Al4S4TeSe (Cm) (-1.5% biaxial strain in the (100) plane) was studied in HSE06+D3(BJ) (remark: without LO-TO splitting), where its highest-frequency Γ mode without LO–TO splitting equals 523 cm⁻¹.
Within r²SCAN+D3(BJ), carbon dioxide (P42/mnm, No. 136) (remark: without LO-TO splitting) is found to have a highest-frequency Γ mode without LO–TO splitting of 2371 cm⁻¹. Experiment gives CO2 (alpha-CO2 (cubic), Pa-3) a highest zone-centre phonon of 2344 cm⁻¹ (film, 65 K, infrared transmission spectroscopy).
Within PET-OMat-S+D3(BJ) (machine-learned potential), CuGaSeTe (I212121, No. 24) (+2.4% (100) biaxial strain) (remark: without LO-TO splitting) is found to have a highest-frequency Γ mode without LO–TO splitting of 219 cm⁻¹.
Within r2SCAN, β′-molybdenum trioxide (P21/c, No. 14) ([010]–[001] shear strain: +6.75%) (remark: without LO-TO splitting) is found to have a highest-frequency Γ mode without LO–TO splitting of 1026 cm⁻¹. When unstrained MoO3 (Pnma) is measured, the highest zone-centre phonon is 996 cm⁻¹ (298 K, b_u Mo-O1 stretch, infrared spectroscopy).
GeSbSe3 (R-3) (+0.5% uniaxial strain along [1-100]) was studied in PET-OMat-S+D3(BJ) (machine-learned potential) (remark: without LO-TO splitting), where its highest-frequency Γ mode without LO–TO splitting equals 305 cm⁻¹.
Within HISS, Mg2SnPbPAs3 (P1, No. 1) (remark: without LO-TO splitting) is found to have a highest-frequency Γ mode without LO–TO splitting of 348 cm⁻¹.
Sr2CaGaN3 (P4/mmm, No. 123) ([110]–[001] shear strain: +3.6%) was studied in PBEsol (remark: without LO-TO splitting), where its highest-frequency Γ mode without LO–TO splitting equals 807 cm⁻¹.
Within WC, hexagonal cadmium telluride (remark: without LO-TO splitting) is found to have a highest-frequency Γ mode without LO–TO splitting of 145 cm⁻¹. Measurements on CdTe (F-43m) find a highest zone-centre phonon of 141 cm⁻¹ (Raman scattering).
Within r2SCAN, YCr2Ga2C (P4/mmm) (remark: without LO-TO splitting) is found to have a highest-frequency Γ mode without LO–TO splitting of 600 cm⁻¹.
Within SOGGA, AgHg2ScSe4 (I-42m) (remark: without LO-TO splitting) is found to have a highest-frequency Γ mode without LO–TO splitting of 266 cm⁻¹.
lead dioxide (I41/amd, No. 141) (+3% (100) biaxial strain) was studied in PBEsol (remark: without LO-TO splitting), where its highest-frequency Γ mode without LO–TO splitting equals 624 cm⁻¹. Experimentally, unstrained PbO2 (P42/mnm) has a highest zone-centre phonon of 653 cm⁻¹ (Raman).
Cs2TiSe3 (Cmcm, No. 63) was studied in HSE06 (remark: without LO-TO splitting), where its highest-frequency Γ mode without LO–TO splitting equals 360 cm⁻¹.